{"formula": "GaAlAg2S4", "sg": "I-4, #82", "xc": "LDA", "frequency of the lowest Γ-point optical mode (negative values denote imaginary frequencies) [cm^-1]": 35.51}
{"formula": "fluorite-type strontium difluoride", "case": "ε_biax = +0.5% in the (110) plane", "xc": "HSEsol", "computed direct band gap [eV]": 9.042}
{"formula": "CdAl13Co2", "sg": "Amm2, #38", "xc": "LAK", "density of states N(E) averaged over approximately EF ± 0.4 eV [states/eV per atom]": 0.465}
{"formula": "ReTiTe4", "sg": "P-6m2, #187", "xc": "r2SCAN", "net magnetization [Bohr magnetons per atom]": 0.13}
{"formula": "Al3GaZn2O8", "sg": "Cm, #8", "xc": "PBE", "computed direct band gap [eV]": 2.223}
{"formula": "AuPd6Mg", "sg": "P4/mmm, #123", "case": "ε_biax = +4.5% in the (110) plane", "xc": "PET-OMAD-S (machine-learned potential)", "average volume per atom [Å³ per atom]": 15.9}
{"formula": "cubic strontium disilicide", "experimental value": "band gap 0.04 eV (infrared optical conductivity)", "xc": "HSEsol", "remark": "doubtful: the step to a band edge, which was taken from another method's bands, may not hold here", "computed bandgap [eV]": 0.00}
{"formula": "GeTa2C2Sn", "sg": "P3m1, #156", "xc": "SCAN", "density of states N(E) averaged over approximately EF ± 0.2 eV [states/eV per atom]": 0.486}
{"formula": "TiMg2SiO6", "sg": "R3, #146", "case": "at 6 GPa", "xc": "GW (G0W0 from PBE)", "computed direct band gap [eV]": 5.894}
{"formula": "anti-CdI2-type disilver oxide", "case": "-1% uniaxial strain parallel to [11-20]", "xc": "PBE", "density of states at the Fermi energy [states/eV per atom]": 0.702, "average Fermi velocity [10⁵ m/s]": 3.471, "ΔE vs. the undeformed cell [meV atom⁻¹]": 0.259, "σ_uniaxial (tensile > 0) [GPa]": -0.453}
{"formula": "MoHfN2", "sg": "P-6m2, #187", "xc": "LDA", "remark": "doubtful: it includes the strain energy of another functional's geometry", "enthalpy of formation [eV per atom]": -1.48}
{"formula": "SnPb3Se4", "sg": "Cmmm, #65", "xc": "r2SCAN", "isotropic shear modulus μ (Hill approximation) [GPa]": 30.12, "modulus of elasticity (Hill average) [GPa]": 75.66, "νH": 0.256, "polycrystalline longitudinal sound velocity [km s⁻¹]": 3.482, "transverse elastic wave velocity in the polycrystal [km s⁻¹]": 1.994}